Simulation summary

CdIn2Se2Te2 (C2), -3% uniaxial strain along [100] | PBEsol+D3(BJ) | orientationally averaged effective hole mass (harmonic average) 0.106 m₀ | strain energy 5.484 meV atom⁻¹ | uniaxial stress (+ tensile, − compressive) -1.999 GPa
Li2BiNbO6 (R-3) | DFT (PBE) | atomic volume 12 Å3/atom
Hf2ZrTiN4 (Cmmm) | PET-OMat-S (machine-learned potential) | E_form -1.8 eV atom⁻¹
Nb2SnMoS8, two-dimensional structure, +0.8% uniaxial strain along a shortest lattice vector | DFT (PBEsol) | electron work function 6.0 eV
Ge7Si (P3m1) | MACE-MPA-0 (machine-learned potential) | atomic volume 23 Å3/atom
ferroelectric LiNbO3 (R3c), +1.5% biaxial strain in the (0001) plane | PET-MAD-S 1.6 (machine-learned potential) | atomic volume 11 Å3/atom [measured: unstrained LiNbO3 (R3c): volume 10.62 Å³/atom (293 K, diffraction)]
HfZrH4 (R-3m) | PET-MAD-S 1.6 (machine-learned potential) | atomic volume 9 Å3/atom
Ta3Ge (Pm-3m) | r2SCAN meta-GGA (remark: doubtful) | mean carrier speed at the Fermi energy 3.313 10⁵ m/s
CdZnSe2 (P6_3mc), on the lattice of HgZnSe2 | WC | calculated lowest direct band-gap energy E_dir 0.552 eV [measured: unstrained CdZnSe2 (alloy, F-43m): band gap 2.1 eV (experimental value quoted from Adachi's 2009 compilation)]
CoAg (P-6m2) | DFT (PBEsol) | E_form 0.5 eV atom⁻¹
PbHfO2S (P4/mmm), at 10 GPa | PET-OMAD-S (machine-learned potential) | atomic volume 16 Å3/atom
hexagonal Gd2O3 (P-3m1), +2.4% uniaxial strain along [0001], other dimensions held | DFT (PBE) | mean NN distance 2.334 Å | shortest Gd–neighbor distance in the first coordination shell 2.256 Å | maximum distance from Gd to its first-shell neighbors 2.646 Å
GaInO3 (C2/m) | DFT (PBE) | calculated energy band gap 1.5 eV [measured: band gap 3.3 eV (β-Ga2O3 type, approximate)]
TaVS5 (I4mm), at 2 GPa | DFT (PBEsol) | atomic volume 30 Å3/atom
Pt2CuAl (P4/mmm), +1.2% uniaxial strain along [001] | r2SCAN+rVV10 | calculated energy band gap 0.0 eV
TiSiC2 (P3m1), -1.5% biaxial strain in the (11-20) plane | revPBE | calculated energy band gap 0.5 eV